## tetragonal BaAg₂Sn₂ [I4/mmm]
r2SCAN results
crystal density: 7.25 g cm⁻³
energy above the convex hull of competing phases: -13 meV atom⁻¹
E_coh per atom: 3.29 eV/atom
DOS at the Fermi level: 0.35 per eV per atom
lab value: density = 7.47 g/cm³ (ThCr2Si2 type, X-ray density, X-ray diffraction)

## Nb2CCl2 [R-3m]
r2SCAN+rVV10 results
E_exf: 18.9 meV Å⁻²

## orthorhombic NaSrSb [Pnma]
r2SCAN+rVV10 results
crystal density: 4.08 g cm⁻³
energy above the convex hull of competing phases: 7 meV atom⁻¹
E_coh per atom: 2.98 eV/atom

## tetragonal Li₃AgAl₄Te₈ [P-4]
r2SCAN results
E_form: -0.75 eV/atom

## cubic AcReN₃ [Pm-3m]
r2SCAN+rVV10 results
E_form: -1.00 eV/atom

## tetragonal AcSI [P4/nmm]
r2SCAN results
largest principal effective mass of holes: 6.98 m_e
m*_DOS,h: 5.17 m_e
energy separation to the next band at the valence band maximum: 0.00 eV
smallest energy separation to the next band among states near the valence band maximum: 0.00 eV

## Ge2TeI2 [R-3m]
r2SCAN results
electron DOS mass: 2.23 m_e
minimum directional electron effective mass: 0.44 m_e
m*e along the heaviest axis: 3.33 m_e
CB to CB+1 separation ΔE at the CBM k-point: 0.00 eV
m*_DOS,h: 0.41 m_e
lowest hole effective mass in any crystal direction: 0.30 m_e

## NiP [Pbca]
r2SCAN+rVV10, from the Fermi surface results
average plasma frequency: 2.59 eV

## alpha-tin selenide
HSE06 with spin-orbit coupling results
calculated band gap: 0.92 eV
lab value: band gap = 0.94 eV (orthorhombic Pnma layered, powder, 300 K, diffuse reflectance)

## rhombohedral CsInO₂ [R-3m]
HSE06 results
calculated band gap: 3.69 eV

## triclinic AlGeTe₃ [P-1]
r2SCAN+D4 results
mean atomic volume: 33.1 Å³ per atom

## orthorhombic Zn₄Sb₂S₇ [Imm2]
r2SCAN+rVV10 results
mean atomic volume: 22.8 Å³ per atom

## trigonal TlCoTe₂ [P-3m1]
r2SCAN results
room-temperature resistivity: 50.7 micro-ohm cm

## cubic LiNiRhGe [F-43m]
PBEsol results
phonon contribution to the resistivity at T = 300 K along the best-conducting axis: 8.32 micro-ohm cm
ρ_max/ρ_min over crystal directions: 1.00
Ziman resistivity ρe-ph at T = 77 K: 1.22 micro-ohm cm
phonon-limited temperature coefficient of resistivity α (300 K): 0.372 % per K
electron momentum relaxation time at 300 K (Drude model): 20.4 fs
DFT-PBEsol intraband plasma frequency: 5.37 eV

## cubic spinel zinc germanate
HSE06 results
E_form: -1.59 eV/atom

## tetragonal ordered Sr₀.₅Ca₀.₅Ga₃ [I-4m2]
r2SCAN+rVV10 results
total magnetic moment per atom: 0.00 μ_B/atom